PrIrPt [Imma], -1% uniaxial strain along [100]
functional: DFT (r2SCAN)
remark: doubtful: the cell isn't fully relaxed
volume: 18.6 Å³ per atom

In2AlBi3 [Cm]
functional: hybrid DFT (HSE06)
volume: 28.4 Å³ per atom

TiVMo$_{2}$O$_{6}$ [R3, rhombohedral], +1.2% biaxial strain in the (0001) plane
functional: DFT (PBEsol)
remark: doubtful: it relaxed to a cell whose proportions differ from the given one's by over 8%
volume: 10.3 Å³ per atom

Be$_{2}$SnSiP$_{4}$ [I-4, tetragonal]
functional: DFT (PBEsol)
volume: 17.9 Å³ per atom

GeSi$_{2}$ [P-3m1, trigonal], at 1 GPa
functional: DFT (r2SCAN)
volume: 20.7 Å³ per atom

LiMgCuSn [F-43m, cubic]
functional: hybrid DFT (HSE06)
volume: 16.8 Å³ per atom

Cs2MgI2Cl2 [I4/mmm]
functional: DFT (r2SCAN)
volume: 37.4 Å³ per atom

SrZrO3 [R3c]
functional: rigid-ion Morse (force field)
volume: 14.1 Å³ per atom
observed: SrZrO3 (Pnma): volume 13.79 Å³/atom (diffraction)

NbS [Cmcm]
functional: CHGNet 0.3.0 (machine-learned potential)
volume: 15.8 Å³ per atom
observed: NbS (P-6m2): volume 15.55 Å³/atom (diffraction)

La$_{3}$YBi$_{4}$ [Cmmm, orthorhombic]
functional: DFT (PBEsol)
volume: 34.0 Å³ per atom

ScSbSe [P4/nmm, tetragonal]
functional: SOGGA
volume: 22.8 Å³ per atom

LiCo$_{2}$Si [Fm-3m, cubic]
functional: MS1
volume: 9.8 Å³ per atom

BaSrMgMoO$_{6}$ [F-43m, cubic]
functional: MS0
volume: 12.9 Å³ per atom

GeMoCSn [P-4m2, tetragonal]
functional: r2SCAN+rVV10
volume: 18.8 Å³ per atom

BeMgSi$_{2}$P$_{4}$ [I-4, tetragonal]
functional: DFT (PBEsol)
volume: 18.6 Å³ per atom

NbCdI$_{4}$ [C2/m, monoclinic]
functional: r2SCAN+D3(BJ)
remark: doubtful: the cells may be in different spin or electronic states, so their differences needn't come from the stated change
volume: 33.7 Å³ per atom

ordered In$_{0.75}$Al$_{0.25}$P [P3m1, trigonal]
functional: GFN1-xTB (tight binding)
volume: 25.2 Å³ per atom

ditungsten boride (W$_{2}$B) [I4/mcm, tetragonal]
functional: PET-OMAD-S (machine-learned potential)
volume: 12.2 Å³ per atom
observed: volume 12.26 Å³/atom (diffraction)

YCo$_{2}$Si$_{2}$ [I4/mmm, tetragonal]
functional: WC
volume: 14.3 Å³ per atom

Ga$_{3}$AlP$_{2}$As$_{2}$ [R3m, rhombohedral]
functional: SG4
volume: 21.3 Å³ per atom

In2TeS4 [C2/m]
functional: PBEsol+D3(BJ)
remark: doubtful: it relaxed to a cell whose proportions differ from the given one's by over 8%
volume: 23.2 Å³ per atom

Cs2NaAsCl6 [Fm-3m]
functional: AM05
volume: 29.9 Å³ per atom

Sc$_{2}$InYN$_{4}$ [P2/m, monoclinic]
functional: rVV10
volume: 12.9 Å³ per atom

B-type yttria
functional: SevenNet-0+D3(BJ) (machine-learned potential)
volume: 13.9 Å³ per atom
observed: Y2O3 (Ia-3): volume 14.87 Å³/atom (diffraction)

NbO-type molybdenum mononitride
functional: DFT (r2SCAN)
volume: 11.4 Å³ per atom
observed: MoN (P63mc): volume 10.01 Å³/atom (diffraction)

TaWCSe$_{2}$ [P3m1, trigonal]
functional: rev-vdW-DF2
volume: 17.0 Å³ per atom

germanium ditelluride (GeTe$_{2}$) [P6$_{3}$mc, hexagonal]
functional: rVV10
volume: 29.4 Å³ per atom

MgWS$_{4}$ [P2/c, monoclinic], -1.5% biaxial strain in the (100) plane
functional: BLYP
volume: 21.6 Å³ per atom

Cd$_{4}$BeTe$_{5}$ [Imm2, orthorhombic]
functional: DFT (PBEsol)
volume: 31.4 Å³ per atom

NiAuSn$_{4}$ [P4/mmm, tetragonal]
functional: HISS
volume: 22.3 Å³ per atom

CoNiGe$_{4}$ [R-3m, rhombohedral], at 2.5 GPa
functional: DFT (r2SCAN)
volume: 14.6 Å³ per atom

Ga$_{2}$TaAsO$_{8}$ [Cmmm, orthorhombic]
functional: DFT (PBEsol)
volume: 10.3 Å³ per atom